Simulation summary

We ran r2SCAN meta-GGA on SrNi2GaSi in P4/nmm and found that its density is 5.987 g/cm³, its mean distance to the nearest neighbour is 2.547 Å, its lattice constant a is 4.138 Å, its lattice constant c is 9.811 Å and its mean distance from Ni to its 4 nearest neighbours is 2.407 Å.
We ran r2SCAN meta-GGA on ordered Pt3Al0.5Ga0.5 in Fm-3m (1 + 1 superlattice) and found that its density is 17.72 g/cm³, its mean distance to the nearest neighbour is 2.758 Å, its lattice constant a is 7.802 Å, its mean distance from Al to its 12 nearest neighbours is 2.758 Å and its mean distance from Ga to its 12 nearest neighbours is 2.758 Å.
When ordered AlSiSb0.5P0.5 in Pm (1 + 1 superlattice) is calculated with HSE06 hybrid DFT, the density is 3.156 g/cm³, the mean distance to the nearest neighbour is 2.411 Å, the lattice constant a is 6.952 Å, the lattice constant b is 4.008 Å, the lattice constant c is 9.926 Å and the β of the conventional cell is 90.04 °.
We ran r²SCAN+rVV10 on Ta2SnMoS6Se2 in Pm (2 + 2 superlattice) and found that its density is 6.091 g/cm³, its mean distance to the nearest neighbour is 2.482 Å, its lattice constant a is 5.936 Å, its lattice constant b is 3.405 Å, its lattice constant c is 25.00 Å and its β of the conventional cell is 90.19 °.
We ran r2SCAN meta-GGA on Ta5Nb5Mn2 in Pmma (2 + 2 superlattice) and found that its density is 12.20 g/cm³, its mean distance to the nearest neighbour is 2.711 Å, its lattice constant a is 13.63 Å, its lattice constant b is 3.217 Å, its lattice constant c is 9.183 Å and its mean distance from Nb to its 14 nearest neighbours is 2.989 Å.
When ordered ZrIn0.5Al0.25Ga0.25 in Cmmm (2 + 2 superlattice) is calculated with r2SCAN meta-GGA, the density is 6.996 g/cm³, the mean distance to the nearest neighbour is 3.055 Å, the lattice constant a is 6.171 Å, the lattice constant b is 8.605 Å, the lattice constant c is 12.36 Å and the mean distance from Al to its 12 nearest neighbours is 3.071 Å.
When InAs (F-43m) is measured, the density is 5.66 g/cm³ (300 K). We ran r2SCAN meta-GGA on rock-salt InAs in Fm-3m and found that its density is 6.854 g/cm³, its mean distance to the nearest neighbour is 2.843 Å, its lattice constant a is 5.686 Å and its mean distance from As to its 6 nearest neighbours is 2.843 Å.
We ran HSE06 hybrid DFT on ordered CuAl0.5Ga0.5Te2 in Pc (2 + 2 superlattice) and found that its density is 5.514 g/cm³, its mean distance to the nearest neighbour is 2.606 Å, its lattice constant a is 7.380 Å, its lattice constant b is 8.583 Å, its lattice constant c is 7.381 Å and its β of the conventional cell is 108.9 °.
When NbMoWAl in P4/mmm (2 + 2 superlattice) is calculated with r2SCAN meta-GGA, the density is 10.36 g/cm³.
We ran GGA-PBEsol on AuCu2S2 in I4/mmm and found that its density is 7.898 g/cm³, its mean distance to the nearest neighbour is 2.332 Å, its lattice constant a is 3.301 Å, its lattice constant c is 14.98 Å and its mean distance from Cu to its 4 nearest neighbours is 2.335 Å.
We ran r2SCAN meta-GGA on Sc2Rh4Ni2BC in P4/mmm (1 + 1 superlattice) and found that its density is 8.230 g/cm³, its mean distance to the nearest neighbour is 2.137 Å, its lattice constant a is 4.092 Å, its lattice constant c is 7.732 Å, its mean distance from B to its 6 nearest neighbours is 2.026 Å and its mean distance from C to its 6 nearest neighbours is 1.990 Å.
When Hf2Ga (I4/mcm) is measured, a = 6.69, c = 5.294 Å (diffraction). When Hf2Ga in I4/mcm is calculated with r2SCAN meta-GGA, the density is 12.12 g/cm³, the mean distance to the nearest neighbour is 2.775 Å, the lattice constant a is 6.664 Å, the lattice constant c is 5.265 Å and the mean distance from Ga to its 10 nearest neighbours is 2.803 Å.
We ran r²SCAN+D3(BJ) on HfZrTi2Se2Te6 in Pm (1 + 1 superlattice) and found that its density is 6.433 g/cm³, its mean distance to the nearest neighbour is 2.695 Å, its lattice constant a is 6.612 Å, its lattice constant b is 3.817 Å, its lattice constant c is 13.18 Å and its β of the conventional cell is 90.05 °.
We ran r2SCAN meta-GGA on AgCu2I2Br2 in P-42m (2 + 2 superlattice) and found that its density is 5.189 g/cm³, its mean distance to the nearest neighbour is 2.529 Å, its lattice constant a is 5.813 Å, its lattice constant c is 12.29 Å, its mean distance from I to its 3 nearest neighbours is 2.645 Å and its mean distance from Br to its 3 nearest neighbours is 2.511 Å.
We ran GGA-PBEsol on TaNbCo3Ru in P2/m (1 + 1 superlattice) and found that its density is 11.80 g/cm³, its mean distance to the nearest neighbour is 2.509 Å, its lattice constant a is 4.838 Å, its lattice constant b is 4.741 Å, its lattice constant c is 6.772 Å and its β of the conventional cell is 91.70 °.
When MgAlGaSe4 in P222 (3 + 3 superlattice) is calculated with HSE06 hybrid DFT, the density is 4.087 g/cm³, the mean distance to the nearest neighbour is 2.438 Å, the lattice constant a is 5.474 Å, the lattice constant b is 5.934 Å, the lattice constant c is 16.39 Å and the mean distance from Al to its 4 nearest neighbours is 2.408 Å.
When Nb2SeS in Pmm2 (1 + 1 superlattice) is calculated with r2SCAN meta-GGA, the density is 7.334 g/cm³, the mean distance to the nearest neighbour is 2.538 Å, the lattice constant a is 3.361 Å, the lattice constant b is 3.395 Å, the lattice constant c is 5.889 Å and the mean distance from S to its 6 nearest neighbours is 2.507 Å.
We ran r2SCAN meta-GGA on CuAgAl2O4 in R-3m (2 + 2 superlattice) and found that its density is 5.747 g/cm³, its mean distance to the nearest neighbour is 1.918 Å, its lattice constant a is 2.863 Å, its lattice constant c is 70.69 Å, its mean distance from Cu to its 2 nearest neighbours is 1.865 Å and its mean distance from Ag to its 2 nearest neighbours is 2.110 Å.
When ordered MnFe2Si0.5Ge0.5 in P4/mmm (1 + 1 superlattice) is calculated with GGA-PBEsol, the density is 8.006 g/cm³, the mean distance to the nearest neighbour is 2.494 Å, the lattice constant a is 3.554 Å, the lattice constant c is 7.125 Å, the mean distance from Ge to its 12 nearest neighbours is 2.534 Å and the mean distance from Si to its 12 nearest neighbours is 2.496 Å.
We ran r2SCAN meta-GGA on La2CoPdGe4Si2 in P4mm (1 + 1 superlattice) and found that its density is 6.987 g/cm³, its mean distance to the nearest neighbour is 2.539 Å, its lattice constant a is 4.382 Å, its lattice constant c is 9.774 Å, its mean distance from Pd to its 5 nearest neighbours is 2.477 Å and its mean distance from Co to its 5 nearest neighbours is 2.359 Å.
When CrMoO4 in R3m (1 + 1 superlattice) is calculated with r²SCAN+rVV10, the density is 5.642 g/cm³, the mean distance to the nearest neighbour is 1.970 Å, the lattice constant a is 2.728 Å, the lattice constant c is 29.03 Å, the mean distance from Cr to its 6 nearest neighbours is 1.936 Å and the mean distance from Mo to its 6 nearest neighbours is 2.004 Å.
We ran r2SCAN meta-GGA on ordered Mo0.5W0.5Si0.5Ge1.5 in Cm (2 + 2 superlattice) and found that its density is 9.945 g/cm³, its mean distance to the nearest neighbour is 2.638 Å, its lattice constant a is 8.091 Å, its lattice constant b is 4.659 Å, its lattice constant c is 9.314 Å and its β of the conventional cell is 90.00 °.
When Cu2SnBi in P-6m2 is calculated with r2SCAN meta-GGA, the density is 9.400 g/cm³, the mean distance to the nearest neighbour is 2.628 Å, the lattice constant a is 4.256 Å, the lattice constant c is 5.121 Å and the mean distance from Bi to its 6 nearest neighbours is 2.789 Å.
We ran r2SCAN meta-GGA on Hf2Ti2PdCu in Cmmm (1 + 1 superlattice) and found that its density is 9.932 g/cm³, its mean distance to the nearest neighbour is 2.795 Å, its lattice constant a is 4.341 Å, its lattice constant b is 11.15 Å, its lattice constant c is 4.300 Å and its mean distance from Hf to its 12 nearest neighbours is 2.935 Å.
We ran r2SCAN meta-GGA on ordered In2Se0.5S0.5 in R3m (1 + 1 superlattice) and found that its density is 5.979 g/cm³, its mean distance to the nearest neighbour is 2.874 Å, its lattice constant a is 4.022 Å, its lattice constant c is 33.92 Å, its mean distance from S to its 6 nearest neighbours is 2.863 Å and its mean distance from Se to its 6 nearest neighbours is 2.934 Å.
We ran rev-vdW-DF2 on ordered HfI2.5Br0.5 in Amm2 and found that its density is 6.228 g/cm³, its mean distance to the nearest neighbour is 2.811 Å, its lattice constant a is 6.342 Å, its lattice constant b is 12.62 Å, its lattice constant c is 7.136 Å and its mean distance from Hf to its 7 nearest neighbours is 2.895 Å.
When ordered Hf0.5Ti0.5PdNiAl in P-4m2 (1 + 1 superlattice) is calculated with r2SCAN meta-GGA, the density is 8.773 g/cm³, the mean distance to the nearest neighbour is 2.634 Å, the lattice constant a is 4.341 Å, the lattice constant c is 6.133 Å, the mean distance from Hf to its 8 nearest neighbours is 2.702 Å and the mean distance from Ti to its 8 nearest neighbours is 2.614 Å.
We ran r2SCAN meta-GGA on BaCaSTe in P21/m and found that its density is 4.288 g/cm³, its mean distance to the nearest neighbour is 3.067 Å, its lattice constant a is 7.837 Å, its lattice constant b is 4.498 Å, its lattice constant c is 7.841 Å and its β of the conventional cell is 109.2 °.
We ran r2SCAN meta-GGA on PtRhIn4 in Pmmn (2 + 2 superlattice) and found that its density is 9.720 g/cm³, its mean distance to the nearest neighbour is 2.737 Å, its lattice constant a is 4.517 Å, its lattice constant b is 6.374 Å, its lattice constant c is 8.987 Å and its mean distance from Rh to its 8 nearest neighbours is 2.740 Å.
We ran r2SCAN meta-GGA on MoWGe4 in Cmme (2 + 2 superlattice) and found that its density is 10.48 g/cm³, its mean distance to the nearest neighbour is 2.665 Å, its lattice constant a is 4.699 Å, its lattice constant b is 8.183 Å, its lattice constant c is 9.398 Å and its mean distance from W to its 10 nearest neighbours is 2.712 Å.
Measurements on GeO2 (P41212) find a = 4.99, c = 7.06 Å (α-cristobalite type). Measurements on GeO2 (α) find a density of 6.239 g/cm³. We ran HSE06 hybrid DFT on α-cristobalite GeO2 in P41212 and found that its density is 3.705 g/cm³, its mean distance to the nearest neighbour is 1.735 Å, its lattice constant a is 5.094 Å, its lattice constant c is 7.226 Å and its mean distance from Ge to its 4 nearest neighbours is 1.737 Å.
When ordered Mo0.5W0.5N in P-6m2 (1 + 1 superlattice) is calculated with r2SCAN meta-GGA, the density is 12.52 g/cm³, the mean distance to the nearest neighbour is 2.174 Å, the lattice constant a is 2.864 Å, the lattice constant c is 5.749 Å, the mean distance from W to its 6 nearest neighbours is 2.157 Å and the mean distance from Mo to its 6 nearest neighbours is 2.226 Å.